Calculated properties

Ba2AgIn2O6 (space group No. 12) was studied in LAK, where its density of electronic states g(E) within roughly 0.4 eV on either side of the Fermi level equals 0.213 states/eV per atom.
Within BEEF-vdW, FeAu2In (space group No. 47) ([100] axis strained uniaxially by +3%) is found to have a density of electronic states g(E) within roughly 0.4 eV on either side of the Fermi level of 0.628 states/eV per atom and a largest local spin magnetic moment μ_spin of 2.606 Bohr magnetons.
CuIn3 (space group No. 156) was studied in DFT-LDA, where its density of electronic states g(E) within roughly 0.4 eV on either side of the Fermi level equals 0.421 states/eV per atom.
Ta5Nb5Mn2 (space group No. 47) was studied in OFR2, where its density of electronic states g(E) within roughly 0.4 eV on either side of the Fermi level equals 1.040 states/eV per atom.
Sr4Ru2CoNiSi4 (space group Fmm2) was studied in optPBE-vdW, where its density of electronic states g(E) within roughly 0.4 eV on either side of the Fermi level equals 0.583 states/eV per atom.
Within DFT (PBEsol), PuSi (space group No. 62) is found to have a density of electronic states g(E) within roughly 0.4 eV on either side of the Fermi level of 2.723 states/eV per atom, a degree of spin polarisation around E_F of 81.81 %, a polycrystalline shear modulus in the Voigt-Reuss-Hill approximation of 28.23 GPa, a Young's modulus E in the Hill approximation of 75.94 GPa, a largest local spin magnetic moment μ_spin of 4.932 Bohr magnetons and a ν_VRH of 0.345.
Measurements on unstrained YCo3 (R-3m) find an ordered moment of 0.55 μB (single crystal, for Co, polarised neutron diffraction). YCo3 (space group No. 166) ([0001] axis strained uniaxially by +1.6%) was studied in DFT (PBEsol), where its density of electronic states g(E) within roughly 0.4 eV on either side of the Fermi level equals 1.327 states/eV per atom, its degree of spin polarisation around E_F equals -55.73 %, its largest local spin magnetic moment μ_spin equals 1.433 Bohr magnetons, its E_strained − E_unstrained equals 1.722 meV per atom and its stress along the uniaxial loading direction (positive for tension) equals 2.681 GPa.
Within DFT (PBEsol), Sr2NiO2Cl2 (space group No. 139) (collinear AFM, moments changing sign from one (110) plane to the next) is found to have a density of electronic states g(E) within roughly 0.4 eV on either side of the Fermi level of 0.572 states/eV per atom, a largest local spin magnetic moment μ_spin of 0.000 Bohr magnetons and a total energy relative to the FM-initialised calculation of 24.36 meV per Ni atom.
Mg2Sc3MnS8 (space group No. 166) was studied in rMS-RPBEl, where its density of electronic states g(E) within roughly 0.4 eV on either side of the Fermi level equals 0.143 states/eV per atom, its degree of spin polarisation around E_F equals 99.89 % and its largest local spin magnetic moment μ_spin equals 3.790 Bohr magnetons.
VSn4S4Se6 (space group No. 156) was studied in MGGAC, where its density of electronic states g(E) within roughly 0.4 eV on either side of the Fermi level equals 0.182 states/eV per atom, its degree of spin polarisation around E_F equals 76.33 % and its largest local spin magnetic moment μ_spin equals 1.561 Bohr magnetons.
Within r2SCAN meta-GGA, Ta3NbFe4Co4Ga4 (space group No. 215) (+1.5% (111) biaxial strain) is found to have a density of electronic states g(E) within roughly 0.4 eV on either side of the Fermi level of 0.528 states/eV per atom, a degree of spin polarisation around E_F of 56.79 % and a largest local spin magnetic moment μ_spin of 0.770 Bohr magnetons.
Within DFT (PBEsol), VMoPt14 (space group No. 44) is found to have a density of electronic states g(E) within roughly 0.4 eV on either side of the Fermi level of 1.273 states/eV per atom.